DFT results

half-Heusler YNiBi in F-43m, at 8 GPa by HSE06 => calculated minimum direct energy gap 1.549 eV
Ga2In2PSb3 in Cm, under 6 GPa by r2SCAN+D3(BJ) => calculated minimum direct energy gap 0.911 eV
GaIn3N5Sc in R3m, -2.25% (0001) biaxial strain, out-of-plane dimension fixed by HISS => calculated minimum direct energy gap 2.339 eV, energy difference ΔE with respect to the unstrained lattice 18.50 meV/atom, average of the two in-plane principal stresses (tension taken as positive) -9.746 GPa
SnHf2SiO8 in Cmmm, on the lattice of SnGe2SiO8 by HISS+SOC => calculated minimum direct energy gap 5.130 eV
LiNbO3-type MgTiO3 in R3c, +1% biaxial strain in the (10-10) plane by HSE06 => calculated minimum direct energy gap 5.323 eV, energy difference ΔE with respect to the unstrained lattice 1.777 meV/atom, average of the two in-plane principal stresses (tension taken as positive) 3.124 GPa; vs observed: unstrained MgTiO3 (R-3): band gap = 3.7 eV (298 K)
AlAsLaP in R3m by r2SCAN => calculated minimum direct energy gap 1.611 eV
Sn6S2SeTe3 in C2/m by HISS+SOC (remark: doubtful: the gap is so narrow that the bands may be crossed or inverted) => calculated minimum direct energy gap 0.110 eV
CdHg2Zn2O5 in R3m by HSE06 => calculated minimum direct energy gap 0.455 eV
CdHg2Te4Zn in P3m1 by HSE06 => calculated minimum direct energy gap 0.652 eV, directionally averaged hole effective mass (harmonic mean) 0.137 mₑ
In3AlAs2Sb2 in Pmm2, +3% uniaxial strain along [010] by GW (G₀W₀@r2SCAN) => calculated minimum direct energy gap 0.353 eV
rock-salt PbSe in Fm-3m by LDA => calculated minimum direct energy gap 0.258 eV; vs observed: smallest direct gap = 0.29 eV (rocksalt, 300 K)
GaAl2P3 in P3m1, -0.8% uniaxial strain along [0001] by PBEsol => calculated minimum direct energy gap 1.956 eV
LuAlWO6 in P312 by HSE06 => calculated minimum direct energy gap 4.606 eV
AgCuIn2Te4 in I-4, under 4 GPa by HSE06 => calculated minimum direct energy gap 1.193 eV
Cs2ZnSiTe4 in I-42m by DD-r2SCANH => calculated minimum direct energy gap 2.921 eV
SrHfO3 (strontium hafnium oxide) in R-3 by HSE06 => calculated minimum direct energy gap 6.280 eV; vs observed: SrHfO3 (Pnma): band gap = 6.1 eV (film, spectroscopic ellipsometry)